{"formula": "NbAlN₂", "sg": "R-3m", "case": "(11-20)-oriented surface, 4.3 Å film", "xc": "r²SCAN", "computed band gap [eV]": 0.00}
{"formula": "Pb₂SeTe", "sg": "R-3m", "case": "(11-20)-oriented surface, 4.4 Å film", "xc": "BLYP", "computed band gap [eV]": 1.42, "experimental value": "bulk PbSe0.5Te0.5 (alloy, Fm-3m): band gap 0.3 eV (300 K, optical gap)"}